DFT results

CuPdPt2Sc4 in No. 166 by r²SCAN => volume 17.6 Å^3/atom
GaHf4O8 in No. 216, -1.5% equibiaxial strain in (001) by GGA-PBEsol => volume 14.7 Å^3/atom
AuSn4 in No. 88 by r²SCAN => volume 26.2 Å^3/atom [experiment: AuSn4 (Aea2): volume = 24.84 Å³/atom (diffraction)]
Au8Hf in No. 139 by r²SCAN => volume 17.9 Å^3/atom